According to PBE+U, Ni3O4 (Cmmm) has a mass density of 5.46 g/cc.
At the r²SCAN+D4 level, WTe2 (Pnma) shows a mass density of 9.15 g/cc, a decomposition energy (negative if stable) of -70 meV atom⁻¹ and a D(E_F) of 0.13 per eV per atom. In experiments on WTe2 (orthorhombic, Pmn21), the density is 9.43 g/cm³ (298 K).
According to r²SCAN+rVV10, RbOCN (Cm, no. 8) has a formation energy of -1.09 eV atom⁻¹.
According to r2SCAN, Ca(ClO4)2 (I-4m2) has a mean atomic volume of 13.6 Å³ per atom. Experimentally, Ca(ClO4)2 (Pbca) has a volume of 13.46 Å³/atom (295 K, diffraction).
According to HSE06, Mg4P2Te (R3m) has a net magnetization of 0.00 Bohr magnetons per atom.
According to r²SCAN+rVV10, PbICl (Pnma, no. 62) has a mean atomic volume of 30.1 Å³ per atom.
According to r2SCAN, CaRh2 (Fd-3m, no. 227) has a formation energy of -0.44 eV atom⁻¹.
According to PBEsol, RbNaBe2F6 (P21, no. 4) has a formation energy of -3.10 eV atom⁻¹.